First-principles data

GeS2, 2D form
functional: DFT-PBEsol
ionization energy: 5.43 eV

VSe2, 2D form, εxx = +3%, other strain components zero, x ∥ shortest lattice vector
functional: DFT-PBE
average nearest-neighbor distance ⟨dNN⟩: 2.494 Å
distance between the outermost atomic planes: 3.119 Å
shortest V nearest-neighbour distance: 2.494 Å
largest V–ligand distance in the first coordination shell: 2.515 Å

LaBiIn2O6 (P-3m1, no. 164), (0001) in-plane biaxial strain of -2.4%
functional: r2SCAN+D3(BJ)
calculated minimum direct energy gap: 2.796 eV

α-AlH3, +2% uniaxial strain parallel to [0001]
functional: DFT (r2SCAN)
lowest Γ-point phonon frequency excluding acoustic modes (imaginary reported as negative): 319.5 cm-1

SnC (P3m1, no. 156)
functional: rev-vdW-DF2
calculated band gap Eg: 0.00 eV

NiAs-type ScTe (P63/mmc, no. 194), +3% biaxial strain in (0001), no Poisson relaxation
functional: DFT-PBE
remark: doubtful
Fermi-surface average of vF: 3.202 10⁵ m/s

ScGaAlN3 (Cc, no. 9)
functional: DFT-PBEsol
calculated band gap Eg: 3.11 eV

NaCa2LaTi4O12 (P-42m)
functional: rev-vdW-DF2
hole effective mass (harmonic mean over directions): 1.847 m0

MnFeCo3Ni3 (P4mm, no. 99), (001) in-plane biaxial strain of +1.5%
functional: DFT-PBEsol
magnetic moment per atom: 1.37 μB/atom

CdPbO2 (P4mm, no. 99)
functional: DFT (LDA)
remark: doubtful
electron effective mass: 0.72 m0

alpha-cristobalite-like CO2 (P41212, no. 92)
functional: PET-OMAD-S (machine-learned potential)
remark: without LO-TO splitting
ω_max(Γ): 1237 cm-1
experiment: CO2 (alpha-CO2 (cubic), Pa-3): highest zone-centre phonon 2344 cm⁻¹ (film, 65 K, infrared transmission spectroscopy)

Li6SbFe5O12 (C2, no. 5)
functional: PBE+U
maximum atom-resolved spin moment: 4.300 Bohr magnetons

HfGeO4 (P4/mmm, no. 123), in the unit cell of HfSnO4
functional: hybrid DFT (HSE06)
calculated band gap Eg: 0.00 eV

PbSi3O8 (Cmmm, no. 65)
functional: DFT-PBE
length of lattice vector a: 6.115 Å
lattice constant b: 6.410 Å
c-axis lattice parameter: 5.822 Å
ρ: 6.103 g/cm^3
average nearest-neighbor distance ⟨dNN⟩: 1.832 Å

hexagonal diamond Sn (P63/mmc)
functional: revPBE
cell volume per atom: 37.5 Å^3/atom
experiment: Sn (I41/amd): volume 27.05 Å³/atom (diffraction)

VSeTe, sheet
functional: DFT-PBE
maximum atom-resolved spin moment: 0.971 Bohr magnetons

V2WCN2 (Amm2, no. 38), (001) in-plane biaxial strain of +4.5%
functional: DFT-PBEsol
E_strained − E_unstrained: 89.72 meV/atom
mean in-plane stress σ∥ (positive = tensile): 32.52 GPa

Zr2PtNiGe2 (P-4m2), on the lattice of Ti2PtNiGe2
functional: r2SCAN+rVV10
electron effective mass: 0.75 m0

Fe2GaO4 (Imma, no. 74)
functional: DFT-PBEsol
largest O–ligand distance in the first coordination shell: 2.039 Å

InB2N3 (Cm, no. 8)
functional: DFT-PBE
length of lattice vector a: 4.805 Å
lattice constant b: 8.250 Å
c-axis lattice parameter: 3.582 Å
ρ: 4.468 g/cm^3
average nearest-neighbor distance ⟨dNN⟩: 1.569 Å
interaxial angle β in the conventional cell: 110.9 °

HfNb3 (P-6m2)
functional: PET-OMAD-S (machine-learned potential)
remark: without LO-TO splitting
ω_max(Γ): 216 cm-1

GaTe, 2D form, uniaxial strain of +3% in the sheet plane, transverse to the shortest primitive vector
functional: PBEsol+D3(BJ)
remark: without LO-TO splitting
ω_max(Γ): 298 cm-1

VSSe (P63mc, no. 186), in the unit cell of SnSSe
functional: PBE+D3(BJ)
magnetic moment per atom: 0.35 μB/atom

ScFeCl6, 2D form, in-plane εxx = εyy = -1%
functional: DFT-PBE
magnetic moment per atom: 0.62 μB/atom

ordered Zr0.5Ti0.5Si0.5Ge0.5 (Pm, no. 6)
functional: DFT-PBEsol
formation energy from the elements: -0.61 eV atom⁻¹

ordered Sn0.125Ge0.875Se (Cm, no. 8), +2% uniaxial strain parallel to [100]
functional: rev-vdW-DF2
E_strained − E_unstrained: 0.522 meV/atom
uniaxial stress (+ tensile, − compressive): 0.378 GPa

ordered CdSe0.75Te0.25 (P3m1, no. 156), uniaxial [0001] strain of +3%, laterally clamped
functional: DFT (r2SCAN)
calculated minimum direct energy gap: 0.406 eV

TeF4 (P212121), +3% shear strain between [001] and [010]
functional: PBEsol+D3(BJ)
hole effective mass (harmonic mean over directions): 0.694 m0

CoPd (R-3m)
functional: PW91
cell volume per atom: 13.4 Å^3/atom

rutile TaO2 (P42/mnm), at 6 GPa
functional: DFT-PBEsol
cell volume per atom: 11.4 Å^3/atom
experiment: TaO2 (I41/a) at ambient pressure: volume 11.31 Å³/atom (diffraction)

BaCaTi2O6 (R3m)
functional: DFT (r2SCAN)
lowest Γ-point phonon frequency excluding acoustic modes (imaginary reported as negative): -117.0 cm-1

ordered Ga0.75Al0.25N (P-43m, no. 215), -1% uniaxial strain parallel to [111]
functional: SevenNet-0+D3(BJ) (machine-learned potential)
cell volume per atom: 11.2 Å^3/atom